Simulation summary

crystal & space group & case & method & remark & maximum zone-center phonon frequency (no LO-TO splitting) [1/cm] & measured \\
\hline
TiO2 & Fd-3m & +1.5% biaxial strain in the (001) plane & LDA & without LO-TO splitting & 1002 & unstrained TiO2 (rutile, P42/mnm): highest zone-centre phonon = 24.78 THz (B2g mode, Raman scattering) \\
Co2Ni9Pt & P4/mmm & - & EAM (force field) & without LO-TO splitting & 312 & - \\
indium sulfide & Cc & - & r2SCAN & without LO-TO splitting & 358 & In2S3 (tetragonal defect spinel, I41/amd): highest zone-centre phonon = 367 cm⁻¹ (Raman scattering) \\
Al2NP & P-6m2 & - & LDA & without LO-TO splitting & 724 & - \\
c-boron arsenide & - & - & r2SCAN & without LO-TO splitting & 697 & highest zone-centre phonon = 698 cm⁻¹ (zinc blende, single crystal, 294 K, Raman spectroscopy) \\
CuPt-ordered AsGa2P & - & (0001) in-plane biaxial strain of +2% & WC & without LO-TO splitting & 351 & - \\
B2Cl8Mg & P-3m1 & - & SevenNet-0+D3(BJ) (machine-learned potential) & without LO-TO splitting & 748 & - \\
PbFCl-type BrFSr & - & [110] axis strained uniaxially by -3% & PBE & without LO-TO splitting & 286 & - \\
Ag2InMg & Fm-3m & - & CHGNet 0.3.0 (machine-learned potential) & without LO-TO splitting & 136 & - \\
tetragonal LaC2 & I4/mmm & +1.6% uniaxial strain along [001] & PBEsol & without LO-TO splitting & 1638 & - \\
aluminum nitride & Fm-3m & - & PBEsol+D3 & without LO-TO splitting & 489 & AlN (F-43m): highest zone-centre phonon = 646 cm⁻¹ (film, infrared spectroscopic ellipsometry) \\
Cs2AgScCl6 & Fm-3m & - & MACE-MPA-0 (machine-learned potential) & without LO-TO splitting & 281 & - \\